Calculated properties

vdW-DF-C09 predicts that monoclinic ruthenium tetroxide (RuO4) (C2/c, no. 15) (at a pressure of 4 GPa) (remark: doubtful) has a hole eff. mass (directional harmonic avg.) of 1.578 m0.

r²SCAN+rVV10 predicts that monoclinic Ni2Cu3Al3 (C2/m, no. 12) ((010) biaxial strain, ε = +3%) has a density of states within about 0.2 eV of the Fermi energy of 0.322 states/eV per atom.

DFT (PBEsol) predicts that Ga2S2Te (I41md) (+2.4% biaxial strain in the (001) plane) has a lattice strain Δd/d0 of the (001) planes of -1.241 %.

rSCAN gives monoclinic FeCoPt (C2/m, no. 12) ((100) biaxial strain, ε = +3%) a magnetization M of 1.74 μ_B/atom.

DFT (PBE) predicts that Ba4Zn2AsPBi2 (Cm) (+1.5% biaxial strain in the (001) plane) has a lattice parameter a of 15.84 Å, a b-axis lattice constant of 6.989 Å, a cell parameter along the c axis of 7.103 Å, a density of 5.721 g cm⁻³, a mean nearest-neighbour distance of 2.944 Å and a minimum first-shell distance around Bi of 2.925 Å.

DFT (PBEsol) gives rhombohedral Ti4C3N (R-3m, no. 166) ((0001) biaxial strain, ε = +1.5%) a density of states within about 0.2 eV of the Fermi energy of 0.197 states/eV per atom, a strain energy of 8.282 meV per atom and an average in-plane stress (σxx + σyy)/2 (tensile > 0) of 8.818 GPa.

PBE+D3(BJ) gives bct tin (I4/mmm, no. 139) a volume of 26.5 Å³ per atom. In experiments on it, the volume is 29.51 Å³/atom (diffraction).

DFT (PBEsol) predicts that RuNi3Ge3Si (Pm) (+2.4% biaxial strain in the (001) plane, other dimensions held) has a density of states within about 0.2 eV of the Fermi energy of 0.323 states/eV per atom, a strain energy of 17.40 meV per atom and an average in-plane stress (σxx + σyy)/2 (tensile > 0) of 8.561 GPa.

r²SCAN+D3(BJ) gives trigonal Ga2S2Se (P-3m1, no. 164) a density of states within about 0.2 eV of the Fermi energy of 0.282 states/eV per atom.

DFT (PBE) gives orthorhombic indium antimonide (InSb) (Pmmn, no. 59) a lattice parameter a of 5.631 Å, a b-axis lattice constant of 6.133 Å, a cell parameter along the c axis of 3.265 Å, a density of 6.967 g cm⁻³ and a mean nearest-neighbour distance of 3.067 Å. Experimentally, InSb (cubic, F-43m) has a density of 5.78 g/cm³.

SevenNet-0 (machine-learned potential) predicts that monoclinic Cu2Mn2AsSb (P21/m, no. 11) ([100] axis strained uniaxially by -3%) has a volume of 16.0 Å³ per atom.

rigid-ion Morse (force field) gives monoclinic BaAl2TiO6 (P21/m, no. 11) a K0 of 80 GPa.